We ran r2SCAN on Sr3CaCo2O6 [No. 8] and found that its maximum atom-resolved spin moment is 2.510 μB.
We ran PET-OMat-S (machine-learned potential) on Rb3MnF6 [No. 139] and found that its lowest ω_opt(Γ) (< 0 if imaginary) is -96.49 cm⁻¹.
We ran LDA on Mg2GeTiO6 [No. 9] (fixed Mg2GeSiO6 cell) and found that its hole eff. mass (directional harmonic avg.) is 2.894 m0.
When a sheet of Hg3AsSe4I (+0.5% biaxial strain in its plane) is calculated with HSE06@PBE (remark: doubtful), the conduction band minimum below the vacuum level is 3.5 eV.
Experiment gives Hg (I4/mmm) a Debye temperature of 93 K (β (tetragonal)). When beta-elemental mercury is calculated with r2SCAN (remark: doubtful: it relaxed to a cell whose proportions differ from the given one's by over 8%), the ΘD (elastic) is 57.79 K.
In the lab, Sb2Te3 (R-3m) shows a shear modulus of 18 GPa (polycrystal, 300 K, resonant ultrasound) and a Young's modulus of 45 GPa (polycrystal, 300 K, resonant ultrasound). We ran SevenNet-0+D3(BJ) (machine-learned potential) on Sb2Te3 [R-3m] and found that its G_VRH is 12.19 GPa, its VRH Young's modulus is 33.44 GPa, its elastic tensor component C11 is 62.70 GPa, its elastic tensor component C12 is 31.09 GPa, its elastic tensor component C13 is 36.34 GPa and its elastic tensor component C33 is 56.91 GPa.
When a sheet of IrNbS4 is calculated with HSE06, the computed min. direct gap is 1.335 eV.
We ran PBEsol on TaVN2 [No. 156] (pressurized to 3 GPa) and found that its volume is 11 Å³ per atom.
We ran PET-MAD-S 1.6 (machine-learned potential) on HfSi3C2Ge2 [No. 25] and found that its lowest ω_opt(Γ) (< 0 if imaginary) is 52.23 cm⁻¹.
We ran LAK on Hf2SnSiO8 [No. 119] (-4.5% biaxial strain parallel to (110)) and found that its hole eff. mass (directional harmonic avg.) is 3.601 m0.
When Mg3CdO4 [No. 221] is calculated with PBEsol (remark: doubtful), the hole eff. mass (directional harmonic avg.) is 0.594 m0.
We ran PBE+D3(BJ) on WMoS4 [P-6m2] (remark: without LO-TO splitting) and found that its highest optical phonon frequency at Γ is 467 cm⁻¹.
We ran GW (G0W0 from PBE) on InAlPSb [Pmm2] and found that its computed band gap is 0.7 eV.
We ran r2SCAN on a 2D sheet of In2SeS and found that its formation energy per atom is -0.7 eV per atom.
We ran PBE on BaMg2P2 [No. 164] and found that its computed band gap is 1.1 eV.
When Ge5SiN8 [No. 82] is calculated with WC (remark: doubtful: it includes the strain energy of another functional's geometry), the formation energy per atom is -0.2 eV per atom.
We ran PBEsol on cubic K3Bi [Fm-3m] (+1% uniaxial strain along [110]) and found that its lowest ω_opt(Γ) (< 0 if imaginary) is 52.95 cm⁻¹.
When ZnCd3S4 [No. 6] (P1 ordered phase, 42% dissimilar pairs) is calculated with r2SCAN, the computed band gap is 1.7 eV.
When Y2ScInN4 [No. 10] (-2.4% biaxial strain parallel to (001)) is calculated with PBEsol, the lowest ω_opt(Γ) (< 0 if imaginary) is 107.5 cm⁻¹.
We ran PBEsol on Cu2AlSe2 [No. 139] and found that its density is 6.022 g/cm^3, its average nearest-neighbour interatomic distance is 2.588 angstrom, its lattice parameter a is 3.590 angstrom, its unit-cell edge length c is 13.36 angstrom and its mean distance d_avg of the 8 nearest atoms from the Al site is 3.014 angstrom.
When HfSiC2 [No. 186] is calculated with GW (G0W0 from PBE), the computed band gap is 1.4 eV.
Experimentally, GaFeO3 (Pna21) has an ordered moment of 4.5 μB (for Fe, Fe2 site). We ran PBE+U on GaFeO3 [No. 221] and found that its DOS near EF (about ±0.2 eV) is 0.372 states/eV per atom, its spin polarization around the Fermi energy is 8.91 % and its maximum atom-resolved spin moment is 3.810 μB.
Measurements on BN (cubic (c-BN), F-43m) find a shear modulus of 405 GPa. Measurements on BN (phase not stated) find a Young's modulus of 85.91 GPa (ceramic, 296 K, hot-pressed, parallel orientation). When boron nitride (BN) [No. 187] is calculated with rev-vdW-DF2, the G_VRH is 96.32 GPa, the VRH Young's modulus is 235.1 GPa, the elastic tensor component C11 is 889.1 GPa, the elastic tensor component C12 is 201.2 GPa and the elastic tensor component C13 is -0.58 GPa.
We ran PBE on Ta4VFe5B5 [No. 59] and found that its magnetization M is 0.2 μ_B/atom.